Simulation summary

According to EAM (force field), Al3Co2Fe3 (R3m) (at 3 GPa) has a volume per atom of 12.4 Å3/atom.
At the DFT-r2SCAN level, Ni2PtCuCo2Si6 (Pm) shows a volume per atom of 13.2 Å3/atom.
At the AM05 level, AuNi4Hf (F-43m) shows a volume per atom of 12.6 Å3/atom.
At the DFT-HSE06 level, Sc6TeSe (Amm2) (+1% biaxial strain in the (001) plane) shows a volume per atom of 22.8 Å3/atom.
At the EAM (force field) level, Ag5Ti2 (R-3m) (at 6 GPa) shows a volume per atom of 16.5 Å3/atom.
At the DFT-r2SCAN level, AuScCa2S6 (Fm-3m) shows a volume per atom of 22.7 Å3/atom.
According to DFT-PBEsol, Rh6NdGe4 (P-6m2) has a volume per atom of 15.3 Å3/atom.
At the DFT-r2SCAN level, In2AsP (Cm) shows a volume per atom of 27.1 Å3/atom.
At the DFT-r2SCAN level, Ni4P2O9 (Pnma) shows a volume per atom of 11.5 Å3/atom.
At the DFT-PBEsol level, IrRuO4 (Pmn21) shows a volume per atom of 10.5 Å3/atom.
According to DFT-PBEsol, Sn3Si4C3 (R3m) has a volume per atom of 17.6 Å3/atom.
At the PBE+U level, CuPdFeF6 (P42nm) shows a volume per atom of 13.2 Å3/atom.
According to SevenNet-l3i5 (machine-learned potential), TiCrIr6 (P4/mmm) has a volume per atom of 14.3 Å3/atom.
Experimentally, PdF2 (P42/mnm) has a volume of 13.64 Å³/atom (diffraction). According to DFT-PBEsol, rutile-type PdF2 (P42/mnm) (remark: doubtful: a missing or small moment may come from starting with too little spin, or none) has a volume per atom of 13.5 Å3/atom.
At the DFT-r2SCAN level, BiCu2SrF8 (P-1) shows a volume per atom of 14.3 Å3/atom.
According to DFT-PBEsol, Pb2AgAs3 (Cc) has a volume per atom of 29.1 Å3/atom.
At the mBEEF level, NbTaC2 (P-6m2) (at 5 GPa) shows a volume per atom of 10.8 Å3/atom.
Experimentally, unstrained La3NbO7 (Cmcm) has a volume of 15.01 Å³/atom (diffraction). According to DFT-HSE06, La3NbO7 (Cmcm) (+0.8% uniaxial strain along [010]) has a volume per atom of 14.9 Å3/atom.
According to SG4, Ba3SiSe (Imma) has a volume per atom of 41.5 Å3/atom.
At the r2SCAN+D3(BJ) level, Bi3SbSe2Te4 (Pm) (+1% biaxial strain in the (010) plane) shows a volume per atom of 33.0 Å3/atom.
At the PET-OMat-S (machine-learned potential) level, GaHf2C (R3m) (at 8 GPa) shows a volume per atom of 15.6 Å3/atom.
According to MACE-MPA-0 (machine-learned potential), Sc2Pt9Ga (P4/mmm) has a volume per atom of 15.9 Å3/atom.
According to DFT-PBEsol, Co6VGe (P4/mmm) has a volume per atom of 10.7 Å3/atom.
At the PET-OMAD-S (machine-learned potential) level, Pb2Cd2KRb3 (Pm) shows a volume per atom of 40.6 Å3/atom.